When CuMg13HfTaMo4N20(100) (#4) is calculated with r2SCAN, the IP is 3.90 eV.
When IrPd2Al2Bi intermetallic (#139) is calculated with r2SCAN, the density ρ is 10.75 g/cm^3, the cohesive energy per atom is 4.86 eV atom⁻¹ and the N(EF) is 0.257 per eV per atom.
When CsCu7Sn8 (P-3m1) is calculated with r2SCAN+rVV10, the cell volume per atom is 21.5 Å3/atom.
When Cs4Ge11Si12 (#223) is calculated with r2SCAN+rVV10, the cell volume per atom is 22.5 Å3/atom.
When the (100) surface of Ca3Al2Si3O12 (Ia-3d) is calculated with r2SCAN (remark: may be polar), the surface formation energy is 1.83 J m-2.
We ran HSE06 with spin-orbit coupling where it matters, averaged at 300 K, over all directions on AgGaSi3H2Br2Cl (P-1) (carriers: holes) and found that its average hole effective mass (HSE06) is 0.46 m_0.
When La2WO6 (lanthanum tungsten oxide) (#15) is calculated with r2SCAN, the cell volume per atom is 14.7 Å3/atom. Experiment gives La2WO6 (Pmn21) a volume of 15.04 Å³/atom (298 K, diffraction).
When ZnScInSnO6 (#146) is calculated with r2SCAN, the bulk modulus B is 181 GPa.